Simulation summary

| formula | symmetry | system | theory | remark | result | lab value |
|---|---|---|---|---|---|---|
| Mo₃W₅ | Pmm2, No. 25 | neutral molybdenum monovacancy (next to 2 Mo and 6 W), calculated in a cell of 32 atoms | BEEF-vdW | - | density of states within about 0.4 eV of the Fermi level 0.550 states/eV per atom | - |
| AsMnO₆Sr | P312, No. 149 | neutral oxygen monovacancy, calculated in a cell of 27 atoms | OFR2 | - | density of states within about 0.4 eV of the Fermi level 0.074 states/eV per atom; spin polarisation near the Fermi level 98.70 %; net spin moment of the cell 8 μB; largest spin moment on one atom 2.663 μB | - |
| CoRuSi₂Ta₂ | R-3m, No. 166 | neutral ruthenium interstitial, calculated in a cell of 24 atoms | rev-vdW-DF2 | - | density of states within about 0.4 eV of the Fermi level 0.522 states/eV per atom | - |
| ZrTe3 | P21/m | Se substituting for Te (site 3 of 3), 1 in 24 | r²SCAN+D3(BJ) | - | density of states within about 0.4 eV of the Fermi level 0.265 states/eV per atom | - |
| Al₂Ni₂Zn | P4/mbm, No. 127 | substitutional lithium impurity at the zinc site, x_Li = 25% | DFT-r2SCAN | - | density of states within about 0.4 eV of the Fermi level 0.305 states/eV per atom | - |
| NiO | I4/mmm, No. 139 | - | rev-vdW-DF2 | - | density of states within about 0.4 eV of the Fermi level 0.781 states/eV per atom; spin polarisation near the Fermi level -17.20 %; largest spin moment on one atom 1.230 μB | NiO (rocksalt (cubic), antiferromagnetic, Fm-3m): ordered moment = 1.77 μB (for Ni) |
| Mg₂Pd₈Zn | P4/mmm, No. 123 | - | DFT-HSE06 | - | density of states within about 0.4 eV of the Fermi level 0.522 states/eV per atom | - |
| Al₄Ga₂PdY | P4/mmm, No. 123 | neutral yttrium interstitial, calculated in a cell of 32 atoms | DFT (LDA) | - | density of states within about 0.4 eV of the Fermi level 0.354 states/eV per atom | - |
| Cl₅IRu₂ | Amm2, No. 38 | substitutional platinum impurity at the ruthenium site, 1 out of 8 | DFT-HSE06 | doubtful: a missing or small moment may come from starting with too little spin, or none | density of states within about 0.4 eV of the Fermi level 0.385 states/eV per atom | - |
| S₃Sn₂Te | P3m1, No. 156 | substitutional antimony impurity at the tellurium site, 1 out of 4 | rev-vdW-DF2 | - | density of states within about 0.4 eV of the Fermi level 0.328 states/eV per atom | - |
| In₂Mg₅Sr | Immm, No. 71 | - | r²SCAN+D3(BJ) | - | density of states within about 0.4 eV of the Fermi level 0.355 states/eV per atom | - |
| BiPd₃ | Pmma, No. 51 | substitutional silicon impurity at the bismuth site (site 2 of 2), 1 out of 8 | DFT-r2SCAN | - | density of states within about 0.4 eV of the Fermi level 0.526 states/eV per atom | - |
| RuO3 | P6322 | P substituting for O, 1 in 18 | DFT-r2SCAN | - | density of states within about 0.4 eV of the Fermi level 0.478 states/eV per atom | - |
| Ag₂Al₂Cu₃ | P3m1, No. 156 | substitutional indium impurity at the aluminum site (site 3 of 4), x_In = 6.25% | DFT-HSE06 | - | density of states within about 0.4 eV of the Fermi level 0.202 states/eV per atom | - |
| IrO₆RhSr | P312, No. 149 | neutral strontium interstitial, calculated in a cell of 27 atoms | DFT-r2SCAN | - | density of states within about 0.4 eV of the Fermi level 0.422 states/eV per atom; spin polarisation near the Fermi level 11.41 %; net spin moment of the cell 4.003 μB; largest spin moment on one atom 0.992 μB | - |
| Hf2MoPt | P4/mmm | Zr substituting for Hf, 1 in 16 | DFT-r2SCAN | - | density of states within about 0.4 eV of the Fermi level 0.618 states/eV per atom | - |